Eu3Ga4Ge6 (C2/m): calculated and measured properties

### Volume
| source | value | notes |
|---|---|---|
| experiment | 22.04 Å³/atom | diffraction |
| r²SCAN | 21.82 Å³/atom | calculated |